Calculated properties

Calculations on Bi vacancy in BiMgVO5 (P21/c) with HSE06 (remark: further charges may be stable) yield an E(-/3-) - E_VBM of 1.78 eV and an E_CBM - E(-/3-) of 2.62 eV.

Calculations on a chlorine dopant on an oxygen site in Sr2ZrO4 (Pbam) (Wyckoff site 4g, x = 0.21, y = 0.05, z = 0) with r2SCAN with HSE06 band edges (remark: further charges may be stable) yield an E(+/0) - E_VBM of 4.51 eV and an E_CBM - E(+/0) of 0.60 eV.

Calculations on a (0001) slab of Zn2GaCr3Te8 (R-3m) (Zn-terminated, with 4 Te beneath) with r2SCAN+rVV10 yield a work function of 5.70 eV.

With r2SCAN, we obtain for a (0001) slab of MgGa2 (P63/mmc) (terminated by a half-occupied layer of Mg, with Ga beneath) a half the trace of the surface stress tensor (tensile positive) of 0.8 N/m.

Calculations on β-Co2As2O7 (C2/m) with r2SCAN+U yield a ΔH_f of -1.42 eV atom⁻¹.

With r2SCAN with HSE06 band edges, we obtain for a silver vacancy defect in Ag2GeO3 (P212121) (lattice site 4a (0.02 0.1 0.27), host decomposition products as atomic reservoirs) a ΔH_f (E_F = E_VBM + E_g/2) of 1.07 eV.

With r2SCAN+rVV10, we obtain for the (111) surface of CeSb2 (Cmce) (ending in Sb over Sb and Sb) a perpendicular relaxation of the outermost antimony atoms away from the slab's central plane of -0.68 Å.

In the lab, CdCl2 (R-3m) shows a volume of 24.94 Å³/atom (diffraction). Calculations on CdCl2 (P-3m1) with r2SCAN+rVV10 yield a mean atomic volume of 24.7 Å^3/atom.

With r2SCAN+rVV10 with HSE06 band edges, we obtain for a carbon vacancy defect in C4H6N8S2 (P21/c) (4e site (0.4, 0.07, 0.14), in equilibrium with the decomposition products of the host) a ΔH_f (E_F = E_VBM + E_g/2) of 0.67 eV.

Calculations on a gallium vacancy defect in ordered Ga0.5Al1.5O3 (R-3) with HSE06 yield an E(2-/3-) - E_VBM of 2.27 eV and an E_CBM - E(2-/3-) of 4.61 eV.

Calculations on a zinc vacancy defect in BaZnTe2O7 (Ama2) with HSE06 yield an E(-/2-) - E_VBM of 0.69 eV and an E_CBM - E(-/2-) of 2.88 eV.

Calculations on a (1 0 0) slab of GaCrTeO6 (P42nm) (terminated by 3 O, with GaCrTe beneath) with r2SCAN+U yield a surface energy σ of 1.53 J/m^2.

With DD-RSH-CAM, we obtain for interstitial H in SmOF (R-3m) (remark: 4f levels left out) an E(+/-) - E_VBM of 5.01 eV and an E_CBM - E(+/-) of 2.98 eV.

With r2SCAN, we obtain for a (1 1 2) slab of DyFe2SiC (Cmcm) (Fe-terminated, with Si beneath) a perpendicular relaxation of the outermost iron atoms away from the slab's central plane of -0.14 Å.

Calculations on a silver vacancy defect in NaAgZnF4 (Imma) with r2SCAN with HSE06 band edges (remark: further charges may be stable) yield an unpaired-spin count for q = 0 of 1 and an unpaired-spin count for q = -1 of 0.00.

Calculations on a phosphorus dopant on a silicon site neighboring a titanium dopant on a hafnium site in HfSiO4 (I41/amd) with HSE06 (remark: shallow levels aren't counted) yield an upper limit of the stable charge-state range of 1 e.

With r2SCAN, we obtain for a carbon dopant on a nitrogen site neighboring a fluorine dopant on a nitrogen site in α-GaN a minimum energy found with respect to the nearest pair for charge +1 and defect–defect distance 4.5 Å of 0.33 eV.

With r2SCAN with HSE06 band edges, we obtain for a lithium dopant on a strontium site in SrGa2Si2O8 (P21/c) (remark: further charges may be stable) a zero-phonon line (ZPL) for electron capture at q = 0 of 4.23 eV, a relaxation energy E_rel (electron capture, initial charge 0) of 1.30 eV, an avg. phonon energy (e⁻ capture at q = 0) of 75 meV, a lower bound on the HR factor for electron capture at charge 0 of 17.3, a classical ΔE_b for nonradiative electron capture at charge 0 of 1.65 eV and a luminescence band maximum for radiative capture of an electron by the defect with charge 0 of 2.93 eV.

With r2SCAN, we obtain for a (1 1 -1) slab of Cu2HgSnSeS3 (Cm) (Hg-terminated, with S beneath and, on the other side, S-terminated, with Cu beneath) an averaged surface energy E_surf of 0.53 J/m^2 and a mean tensile surface stress averaged over in-plane directions of 0.7 N/m.

Calculations on interstitial hydrogen in HfW2O8 (P213) with DD-RSH-CAM yield an E(+/0) - E_VBM of 4.98 eV, an E_CBM - E(+/0) of 2.51 eV, an E(0/-) - E_VBM of 6.73 eV and an E_CBM - E(0/-) of 0.76 eV.

Calculations on a lead dopant on a bismuth site in KBi2CuS4 (Cmc21) (Wyckoff 4a (0, 0.35, 0.21), at the chemical potential limit that most favors the defect) with r2SCAN with HSE06 band edges (remark: further charges may be stable) yield a defect formation energy ΔH_D,q (q = +1, E_F = E_V) of 1.59 eV, a defect formation energy ΔH_D,q (q = 0, E_F = E_V) of 0.79 eV and a defect formation energy ΔH_D,q (q = -1, E_F = E_V) of 1.03 eV.

Calculations on an oxygen dopant on a fluorine site in BaSiF6 (R-3m) (growth conditions most conducive to defect formation) with r2SCAN with HSE06 band edges yield a ΔH_f (E_F = E_VBM + E_g/2) of 1.22 eV.

With r2SCAN with HSE06 band edges, we obtain for an aluminum dopant on a zirconium site in BaZr(BO3)2 (R-3) (remark: further charges may be stable) a zero-phonon line (ZPL) for electron capture at q = 0 of 4.47 eV, a relaxation energy E_rel (electron capture, initial charge 0) of 1.37 eV, an avg. phonon energy (e⁻ capture at q = 0) of 87 meV, a classical ΔE_b for nonradiative electron capture at charge 0 of 1.75 eV, a luminescence band maximum for radiative capture of an electron by the defect with charge 0 of 3.10 eV and an emission linewidth at 300 K for electron capture by the 0 charge state of 0.84 eV.

With HSE06, we obtain for a boron vacancy defect in takedaite (Ca3(BO3)2) an E(2+/+) - E_VBM of 0.76 eV, an E_CBM - E(2+/+) of 6.00 eV, an E(+/-) - E_VBM of 2.49 eV, an E_CBM - E(+/-) of 4.26 eV, an E(-/3-) - E_VBM of 3.20 eV and an E_CBM - E(-/3-) of 3.56 eV.

With HSE06, we obtain for a selenium vacancy defect in TlSbP2Se6 (P21) (site at 0.09 0.7 0.23, multiplicity 2, Wyckoff letter a) (remark: further charges may be stable) an E(2+/0) - E_VBM of 0.27 eV and an E_CBM - E(2+/0) of 1.81 eV.

Calculations on a carbon dopant on a phosphorus site in beta-RuP4 (P-1) (Wyckoff position 2i (0.27, 0.43, 0.45), at the chemical potential limit that most favours the defect) with r2SCAN with HSE06 band edges (remark: further charges may be stable) yield a defect formation energy ΔH_D,q (q = +1, E_F = E_V) of 1.57 eV, a defect formation energy ΔH_D,q (q = 0, E_F = E_V) of 2.43 eV and a defect formation energy ΔH_D,q (q = -1, E_F = E_V) of 3.26 eV.

With r2SCAN with HSE06 band edges, we obtain for a nickel dopant on a cadmium site in Ag2CdSiSe2S2 (C2) (growth conditions most conducive to defect formation) a defect formation energy ΔH_D,q (q = +2, E_F = E_V) of 0.94 eV, a defect formation energy ΔH_D,q (q = +1, E_F = E_V) of 0.79 eV, a defect formation energy ΔH_D,q (q = 0, E_F = E_V) of 0.57 eV, a defect formation energy ΔH_D,q (q = -1, E_F = E_V) of 1.80 eV and a defect formation energy ΔH_D,q (q = -2, E_F = E_V) of 4.45 eV.

With r2SCAN, we obtain for a (11-20) slab of BaSeF6 (R-3m) (terminated by 2 F, with BaSeF2 beneath) a perpendicular relaxation of the outermost fluorine atoms away from the slab's central plane of 0.06 Å.

Calculations on Na vacancy in CsNaTiO3 (Cmcm) with r2SCAN with HSE06 band edges (remark: further charges may be stable) yield an E(0/-) - E_VBM of 1.15 eV and an E_CBM - E(0/-) of 4.01 eV.

With r2SCAN with HSE06 band edges, we obtain for interstitial Ge in Sr7GeN6 (Pbcn) an unpaired-spin count for q = +4 of 0.00, an unpaired-spin count for q = +2 of 0.00, an unpaired-spin count for q = +1 of 1, an unpaired-spin count for q = 0 of 0.00, an unpaired-spin count for q = -1 of 1 and an unpaired-spin count for q = -2 of 0.00.

Calculations on a (0 0 1) slab of Y3HfRh4 (P4/mmm) (terminated by a half-occupied layer of Y, with Rh beneath) with r2SCAN yield a work function of 2.22 eV.

Calculations on a (1 0 0) slab of cristobalite-type GeO2 (P41212) (GeO-terminated, with O beneath) with r2SCAN yield a calculated surface bandgap E_g of 3.67 eV.